First-principles data

Formula	Symmetry	Case	Method	Remark	Result	measured
trigonal LaTiSbO₆	P312, #149	-	GGA-PBE	-	unit cell dimension a 5.273 Å; c-axis length 5.209 Å; volumetric mass density 5.355 g/cm3; average nearest-neighbour interatomic distance 2.043 Å	-
MnP-type FeAs	Pnma, #62	-	GGA-PBE	-	unit cell dimension a 5.468 Å; cell length b 3.275 Å; c-axis length 6.044 Å; volumetric mass density 8.024 g/cm3; average nearest-neighbour interatomic distance 2.336 Å	a = 5.456, c = 6.031 Å (MnP-type (B31) orthorhombic, 4 K, Pnma setting, neutron powder diffraction, on the paper's own axes), density 7.85 g/cm³ (orthorhombic)
orthorhombic WMo₃S₈	Pmm2, #25	under biaxial strain of -1% in the (010) plane	r2SCAN+D3(BJ)	-	unit cell dimension a 3.138 Å; cell length b 12.38 Å; c-axis length 5.434 Å; volumetric mass density 5.727 g/cm3; average nearest-neighbour interatomic distance 2.393 Å; shortest W nearest-neighbour distance 2.391 Å	-
tetragonal Dy₂CoPb₄	P4/nmm, #129	-	GGA-PBE	-	unit cell dimension a 7.525 Å; c-axis length 6.742 Å	-
rhombohedral Mg₂SnSiO₆	R3, #146	-	GGA-PBEsol	-	unit cell dimension a 5.043 Å; c-axis length 13.62 Å; volumetric mass density 4.838 g/cm3; average nearest-neighbour interatomic distance 1.882 Å; shortest Sn nearest-neighbour distance 2.023 Å; maximum distance from Sn to its first-shell neighbors 2.123 Å	-
Ba2CaWO6	I4/m	-	GGA-PBEsol	-	unit cell dimension a 5.886 Å; c-axis length 8.429 Å; volumetric mass density 6.761 g/cm3; average nearest-neighbour interatomic distance 2.130 Å	a = 5.937, c = 8.402 Å (diffraction)
cubic LaAgO₃	Pm3̄m, #221	at p = 15 GPa	r²SCAN	-	unit cell dimension a 3.959 Å; volumetric mass density 7.890 g/cm3; average nearest-neighbour interatomic distance 2.143 Å; shortest Ag nearest-neighbour distance 1.979 Å; maximum distance from Ag to its first-shell neighbors 1.979 Å; relative volume change -7.307 %	-
Ge2SSe	R-3m	at 2 GPa	GGA-PBE	-	unit cell dimension a 3.879 Å; c-axis length 18.98 Å; volumetric mass density 5.161 g/cm3; average nearest-neighbour interatomic distance 2.723 Å	-
Ag2S	Cmcm	-1.6% biaxial strain in the (001) plane	GGA-PBEsol	-	unit cell dimension a 4.578 Å; cell length b 6.835 Å; c-axis length 7.404 Å; volumetric mass density 7.106 g/cm3; average nearest-neighbour interatomic distance 2.411 Å; shortest S nearest-neighbour distance 2.399 Å	unstrained Ag2S (argentite/acanthite): density 7.3 g/cm³
cubic BaSrHfTiO₆	F4̄3m, #216	at p = 15 GPa	GGA-PBEsol	-	unit cell dimension a 7.888 Å; volumetric mass density 7.407 g/cm3; average nearest-neighbour interatomic distance 2.103 Å; shortest Hf nearest-neighbour distance 2.027 Å; maximum distance from Hf to its first-shell neighbors 2.027 Å; relative volume change -6.931 %	-
monoclinic YGa₂AlN₄	Pm, #6	-	GGA-PBEsol	-	unit cell dimension a 5.198 Å; cell length b 3.304 Å; c-axis length 5.853 Å; volumetric mass density 5.144 g/cm3; average nearest-neighbour interatomic distance 1.942 Å; cell angle beta (conventional cell) 90.98 deg	-
CsCl-type LiHg	-	-	GGA-PBE	-	unit cell dimension a 3.337 Å; volumetric mass density 9.276 g/cm3; average nearest-neighbour interatomic distance 2.890 Å	a = 3.294 Å (CsCl type (B2))
tetragonal Sr₂ZrRuO₆	I4/m, #87	-	GGA-PBE	-	unit cell dimension a 5.706 Å; c-axis length 8.163 Å; volumetric mass density 5.792 g/cm3; average nearest-neighbour interatomic distance 2.138 Å	-
rhombohedral In₃GaO₆	R3, #146	under biaxial strain of -2.4% in the (0001) plane	GGA-PBEsol	-	unit cell dimension a 5.251 Å; c-axis length 14.54 Å; volumetric mass density 7.319 g/cm3; average nearest-neighbour interatomic distance 2.026 Å; shortest O nearest-neighbour distance 1.951 Å; maximum distance from O to its first-shell neighbors 2.250 Å	-
tetragonal SrMnCoAs₂	I4̄m2, #119	under biaxial strain of -0.8% in the (001) plane	GGA-PBEsol	doubtful	unit cell dimension a 3.862 Å; c-axis length 12.01 Å; volumetric mass density 6.511 g/cm3; average nearest-neighbour interatomic distance 2.507 Å; shortest As nearest-neighbour distance 2.329 Å; maximum distance from As to its first-shell neighbors 2.329 Å	-
WMo₂SnTe₈	-	atomically thin sheet, uniaxial ΔL/L_0 = +0.75% along the in-plane direction orthogonal to a shortest lattice vector	PBE+D3(BJ)	-	unit cell dimension a 3.491 Å; cell length b 6.313 Å; average nearest-neighbour interatomic distance 2.774 Å; geometric thickness (center to center of the outermost atoms) 11.24 Å; shortest Sn nearest-neighbour distance 2.889 Å; maximum distance from Sn to its first-shell neighbors 3.491 Å	-
NaLaRu2O6	I-42m	+1.6% biaxial strain in the (001) plane	GGA-PBE	-	unit cell dimension a 5.560 Å; c-axis length 7.890 Å; volumetric mass density 6.264 g/cm3; average nearest-neighbour interatomic distance 2.093 Å; shortest O nearest-neighbour distance 1.972 Å; maximum distance from O to its first-shell neighbors 2.015 Å	-
Mg3Li2Au	P-3m1	-	GGA-PBEsol	-	unit cell dimension a 4.645 Å; c-axis length 5.734 Å; volumetric mass density 4.397 g/cm3; average nearest-neighbour interatomic distance 2.776 Å; shortest Li nearest-neighbour distance 2.737 Å; maximum distance from Li to its first-shell neighbors 3.422 Å	-
orthorhombic CsPbBr₃	-	-	GGA-PBEsol	-	unit cell dimension a 9.684 Å; cell length b 4.546 Å; c-axis length 16.65 Å; volumetric mass density 5.252 g/cm3; average nearest-neighbour interatomic distance 3.088 Å	a = 5.874 Å (perovskite, on the paper's own axes), density 4.86 g/cm³ (orthorhombic)
InAlSb2	P-4m2	at 2 GPa	r²SCAN	-	unit cell dimension a 4.445 Å; c-axis length 6.287 Å; volumetric mass density 5.152 g/cm3; average nearest-neighbour interatomic distance 2.692 Å; shortest In nearest-neighbour distance 2.785 Å; maximum distance from In to its first-shell neighbors 2.785 Å	-
rhombohedral LiBS₂	R3m, #160	-	GGA-PBE	-	unit cell dimension a 3.376 Å; c-axis length 18.73 Å; volumetric mass density 2.207 g/cm3; average nearest-neighbour interatomic distance 1.976 Å; shortest B nearest-neighbour distance 1.763 Å; maximum distance from B to its first-shell neighbors 1.763 Å	-
B2 ScRu	Pm3̄m, #221	at p = 2 GPa	GGA-PBEsol	-	unit cell dimension a 3.156 Å; volumetric mass density 7.711 g/cm3; average nearest-neighbour interatomic distance 2.733 Å; shortest Ru nearest-neighbour distance 2.733 Å; maximum distance from Ru to its first-shell neighbors 2.733 Å; relative volume change -1.231 %	ScRu (B2, Pm-3m) at ambient pressure: density 7.4 g/cm³; ScRu (CsCl type, Pm-3m) at ambient pressure: a = 3.203 Å
hexagonal Mn₂SeTe	P6̄m2, #187	under biaxial strain of +1.2% in the (0001) plane	GGA-PBE	-	unit cell dimension a 3.968 Å; c-axis length 6.279 Å; volumetric mass density 6.138 g/cm3; average nearest-neighbour interatomic distance 2.748 Å; shortest Te nearest-neighbour distance 2.839 Å; maximum distance from Te to its first-shell neighbors 2.839 Å	-
LaAlRu	Imma	+1.5% biaxial strain in the (001) plane	GGA-PBE	-	unit cell dimension a 5.965 Å; cell length b 5.998 Å; c-axis length 6.876 Å; volumetric mass density 7.207 g/cm3; average nearest-neighbour interatomic distance 2.742 Å; shortest La nearest-neighbour distance 2.776 Å	-